Simulation summary

- tetragonal BiLa2O2 in I4/mmm, neutral lanthanum-site vacancy, supercell size: 25 atoms: AM05 mean density of states in a window of roughly ±0.4 eV centred on E_F 0.269 states/eV per atom
- trigonal In2AsSb in P3m1, (11-20) facet, d_slab = 9.0 Å: PBE calculated bandgap energy 0.9 eV [measured: InAs0.50Sb0.50 (alloy, zinc blende, F-43m): band gap 0.11 eV (film, 5 K, magneto-infrared transmission)]
- rhombohedral GeSb2Te4 (GST-124) in R3m, freestanding sheet, N = 2 layers: r²SCAN (remark: doubtful: so small a gap may close between the k-points) calculated bandgap energy 0.0 eV
- Sn2S2SeTe in P3m1, Br substituting for Te, under -2% of biaxial strain in the (0001) plane (on the ordered crystal's own axes), 1 in 4: PBE+D3(BJ) mean density of states in a window of roughly ±0.4 eV centred on E_F 0.282 states/eV per atom
- rhombohedral Al2Ga2SbAs3 in R3m: LDA (remark: doubtful: it includes the strain energy of another functional's geometry) E_f -0.3 eV per atom
- orthorhombic GeSi3O8 in Pmmm, neutral oxygen-site vacancy (site 3 of 4), pure-element reservoirs, 36-atom supercell: SevenNet-0 (machine-learned potential) defect formation energy 4.8 eV
- C54 TiGe2 in Fddd, (001) surface, 6.6 Å film: PBE mean density of states in a window of roughly ±0.2 eV centred on E_F 1.073 states/eV per atom
- In5Sb4Bi in R3m, (11-20) surface, 9.3 Å film: PBEsol average nearest-neighbor distance 2.826 angstrom, film thickness t from the outermost nuclear positions 7.934 angstrom, minimum distance between any two atoms 2.803 angstrom